Crystal & Symmetry & Case & Method & Remark & Result & expt. \\
\hline
zhangpeishanite (BaClF) & - & under an applied pressure of 1 GPa & r²SCAN & - & harmonic mean of the directional hole effective masses 1.539 m₀; temperature of fusion (T_fus) 1318 K & BaClF (PbFCl type, P4/nmm) at ambient pressure: melting point 1281 K \\
Bi₃GeSbTe₇ & P3m1 & - & DFT-LDA & - & calculated band gap 0.28 eV & - \\
HfZrV2O8 & Pm & - & GGA-PBEsol & - & V-site bond length averaged over the 5 nearest neighbours 1.874 Å & - \\
AgCl₆Cs₂Y & Fm-3m & - & GLLB-SC & - & harmonic mean of the directional hole effective masses 0.890 m₀ & - \\
Cd₂MgTe₄Zn & I-4 & - & GGA-PBE & - & V/N 34.0 Å^3/atom & - \\
Al3PAs2 & P3m1 & - & GGA-PBEsol & - & V/N 22.0 Å^3/atom & - \\
NbPtS₄ & C2/m & under an applied pressure of 0.5 GPa & PBE+D3(BJ) & - & longest Nb–neighbour distance in the first coordination sphere 2.472 Å; relative volume variation -1.224 % & - \\
BiGaN₂ & R-3m & - & optB88-vdW & - & stiffness matrix element C33 264.1 GPa; stiffness matrix element C44 59.62 GPa; ν (Hill average) 0.354; aggregate compressional wave velocity VP 4.624 km s⁻¹; S-wave velocity of the polycrystalline material 2.197 km s⁻¹; Debye temperature derived from elastic moduli 307.0 K & - \\
β-tridymite silicon dioxide & P6₃/mmc & - & GGA-PBE & - & CBM effective mass 0.57 m₀ & SiO2 (amorphous): electron mass 0.5 m_e (film, tunnelling effective mass, thermally grown thin oxide, Fowler-Nordheim tunnelling) \\
AsMnRu & P-62m & under an applied pressure of 3 GPa & GGA-PBEsol & - & density of states within about 0.2 eV of the Fermi energy 0.536 states/eV per atom; spin polarization around the Fermi energy -26.55 %; highest spin moment of any atom 3.487 Bohr magnetons & - \\
Ruddlesden-Popper strontium orthotitanate & I4/mmm & - & r²SCAN & without LO-TO splitting & highest-frequency Γ mode without LO–TO splitting 564 cm⁻¹ & highest zone-centre phonon 578 cm⁻¹ (powder, Raman) \\
GeHfO₈TiZr & I-4 & uniaxial strain ∥ [001]: +1.5%, transverse dimensions constant & PET-MAD-S 1.6 (machine-learned potential) & - & strain energy per atom 2.502 meV per atom; uniaxial tensile stress (negative in compression) 4.813 GPa & - \\
Fe₂GeO₄ & I-42m & - & AM05 & not the ground state; doubtful: it relaxed to a cell whose proportions differ from the given one's by over 8% & V/N 12.5 Å^3/atom & Fe2GeO4 (Fd-3m): volume 10.63 Å³/atom (diffraction) \\
O₆Sc₂SnZn & P-6m2 & - & GGA-PBEsol & - & V/N 12.0 Å^3/atom & - \\
Ni₂PtSi₄Ti & Pm & +0.8% biaxial strain parallel to (001) & GGA-PBEsol & - & calculated band gap 0.00 eV & - \\
B₆Ba₃Ge₂O₁₆ & P-1 & -1% biaxial strain parallel to (001) & GGA-PBEsol & - & calculated band gap 4.35 eV & - \\
ClLa₄O₄P & C2/m & lattice fixed to that of Y₄PO₄Cl & GGA-PBE & - & CBM effective mass 0.57 m₀ & - \\
CGa₄ & R-3m & - & GGA-PBEsol & - & calculated band gap 0.00 eV & - \\
Mo₆W & Fmmm & - & PET-OMat-S (machine-learned potential) & - & E_f 0.00 eV per atom & - \\
F₆LiMg₂Na & Amm2 & -2% biaxial strain parallel to (100) & GGA-PBEsol & - & strain energy per atom 4.636 meV per atom; mean in-plane stress σ∥ (positive = tensile) -3.026 GPa & - \\
gallium(III) arsenide (GaAs) & - & - & PBEsol+D3 & - & harmonic mean of the directional hole effective masses 0.071 m₀ & hole mass 0.5 m_e (averaged) \\
BiHf₂KO₆ & Pmm2 & under an applied pressure of 7.5 GPa & HSE06@PBE & - & calculated Eg^dir 5.275 eV & - \\
O₈Sr₂V₃Y & P4/mmm & - & PBE+U & - & magnetization M 0.43 μB/atom & - \\
GaIn₃Te₄ & - & atomically thin sheet, biaxially strained in plane by -1.5% & PBE+D3(BJ) & doubtful & ionization energy 5.46 eV & - \\